Computed values

TiNi4Au (space group F-43m) (at 2.5 GPa) was studied in DFT-r2SCAN, where its cell parameter a equals 6.621 Å, its D_calc equals 10.98 g/cm^3, its mean NN distance equals 2.475 Å, its minimum first-shell distance around Ti equals 2.745 Å, its largest Ti–ligand distance in the first coordination shell equals 2.867 Å and its (V − V_0)/V_0 equals -1.151 %. rhombohedral CdMn3Se2Te2 (space group R3m) was studied in DFT-r2SCAN (remark: not the ground state), where its magnetization M equals 1.88 Bohr magnetons per atom. rhombohedral CsIrS2 (space group R3m) was studied in rVV10, where its average electron effective mass equals 0.50 mₑ. cubic SbIr7 (space group Fm-3m) was studied in DFT-r2SCAN, where its heat of formation equals 0.07 eV/atom. Within DFT-PBEsol, monoclinic WCr10 (space group C2/m) is found to have a volume of 11.6 Å^3/atom. cubic LiNa2F4 (space group Fd-3m) was studied in DFT-PBEsol, where its heat of formation equals -2.25 eV/atom. Within DFT (LDA), tetragonal SrCuBi (space group P4/nmm) is found to have a heat of formation of -0.51 eV/atom. Within DFT-PBEsol, monoclinic Mn3IrRhSe8 (space group Cm) (pressure: 4 GPa) (remark: not the ground state) is found to have a magnetization M of 0.60 Bohr magnetons per atom. Within AM05+U, trigonal MnAs2O6 (space group P-31m) (ferromagnetic alignment) is found to have a volume of 10.6 Å^3/atom. Within rev-vdW-DF2, trigonal Ti3S3Se2Te (space group P3m1) is found to have a heat of formation of -1.23 eV/atom. Within HISS, Mo2Al3 (space group I4/mmm) (-2.4% biaxial strain in the (001) plane) (remark: doubtful) is found to have an E_strain of 18.87 meV per atom. Within vdW-DF3-opt1, Ta2NbWCo8 (space group P-4m2) is found to have a density of states within about 0.4 eV of the Fermi energy of 1.505 states/eV per atom. Within DFT-PBEsol, bcc Si is found to have a calculated electronic band gap of 0.00 eV. Experimentally, Si (crystalline, Fd-3m) has a band gap of 1.1 eV. orthorhombic NaH6PO6 (space group P212121) (pressure: 2.5 GPa) was studied in DFT-PBEsol, where its volume equals 8.8 Å^3/atom. As measured, NaH6PO6 (P212121) at ambient pressure has a volume of 9.77 Å³/atom (diffraction). monoclinic Hf2PtS2Se4 (space group Cm) (-1% [001] uniaxial strain) was studied in evGW0@r²SCAN, where its calculated electronic band gap equals 1.75 eV. Within DFT-r2SCAN, Pb6CdS7 (space group I4/mmm) (-0.5% biaxial strain in the (001) plane) is found to have a volume of 25.8 Å^3/atom. tetragonal V2InGe (space group P4/mmm) was studied in PBEsol+DMFT, where its maximum long-time d-shell magnetic moment in the paramagnetic phase equals 0.360 μB, its maximum instantaneous local moment of a d shell equals 1.953 μB and its quasiparticle mass enhancement equals 1.368. Within Stillinger-Weber (force field), monoclinic HgCdSSe (space group Cm) is found to have a lowest zone-center optical phonon frequency (negative if imaginary) of 57.16 cm^-1. Within CAM-B3LYP, monoclinic SnIBr2 (space group C2/m) is found to have a calculated lowest direct band-gap energy E_dir of 5.613 eV. Within HSEsol, trigonal Sn9Si7 (space group P3m1) (pressure: 6 GPa) is found to have a density of states within about 0.4 eV of the Fermi energy of 0.108 states/eV per atom. rhombohedral AgInBi (space group R3m) was studied in DFT-r2SCAN, where its volume equals 25.4 Å^3/atom. Within HISS, tetragonal In2BiTe (space group P4/mmm) is found to have a density of states within about 0.2 eV of the Fermi energy of 0.295 states/eV per atom and a mean Fermi speed of 11.47 10⁵ m/s. orthorhombic LaYAl2O6 (space group Pmma) (Pmma ordering, 67% unlike pairs) was studied in DFT-r2SCAN, where its average electron effective mass equals 0.72 mₑ. rhombohedral Ag3AsO3 (space group R3c) was studied in DFT-PBEsol, where its lowest zone-center optical phonon frequency (negative if imaginary) equals 47.76 cm^-1. rhombohedral Ag6BiAsO8 (space group R3) was studied in revTPSS, where its density of states within about 0.4 eV of the Fermi energy equals 0.420 states/eV per atom. Within DFT-r2SCAN, Cu2ZnSiTe3S (space group Pc) (on the lattice of Cu2CdSiTe3S) is found to have a calculated electronic band gap of 0.50 eV. MnAl (space group Pm-3m) was studied in DFT-r2SCAN, where its magnetization M equals 1.58 Bohr magnetons per atom. Within DFT-r2SCAN, kesterite-type MgCu2SnSe4 is found to have a heat of formation of -0.62 eV/atom. Within optB86b-vdW, C2H8N4O3 (space group P21/c) (remark: doubtful) is found to have an average electron effective mass of 3.37 mₑ. Within DFT-HSE06, tetragonal ZrInAl2 (space group P4/mmm) is found to have a volume of 18.8 Å^3/atom. monoclinic ReSnTeS2Se (space group Cm) (+1.5% (010) biaxial strain) was studied in DFT-HSE06, where its calculated electronic band gap equals 0.00 eV. Within r²SCAN+SOC, Ag7Cd (space group Fmmm) is found to have a volume of 17.6 Å^3/atom.